formula & space group & case & theory & remark & result & expt. \\
\hline
orthorhombic TaNi3 & - & -1% biaxial strain parallel to (001) & r²SCAN & - & longest Ta–X distance (X = first-shell neighbor) 2.626 Å; εzz (z normal to the (001) plane) 0.926 % & - \\
Cu3AsS2Se2 & Fmm2 & +0.8% biaxial strain in the (100) plane & r²SCAN & - & cell volume per atom 19.9 Å³/atom & - \\
Na2YSbO4 & P2/m & - & MACE-MPA-0 (machine-learned potential) & - & bulk modulus 74 GPa & - \\
MoVSeTe3 & P3m1, No. 156 & - & optB86b-vdW & doubtful: it includes the strain energy of another functional's geometry & ΔEf -0.37 eV/atom & - \\
Ba3Fe3Si2TaO14 & P321 & spins 120° order & HSE06 & - & magnetic moment per atom 0.00 μB/atom & - \\
C18H10Cl2O2S2 & P-1, No. 2 & under an applied pressure of 1 GPa & mBJ & - & calculated lowest direct band-gap energy E_dir 1.757 eV & C18H10Cl2O2S2 (P-1) at ambient pressure: optical gap 2.08 eV (295 K, optical spectroscopy) \\
SrGe3Te4 & Pm, No. 6 & - & MACE-MPA-0 (machine-learned potential) & without LO-TO splitting & ω_max(Γ) 172 cm^-1 & - \\
phosphorus (P) & Im-3m, No. 229 & - & vdW-DF3-opt2 & - & cell volume per atom 14.4 Å³/atom & P (Cmce): volume 19.03 Å³/atom (293 K, diffraction) \\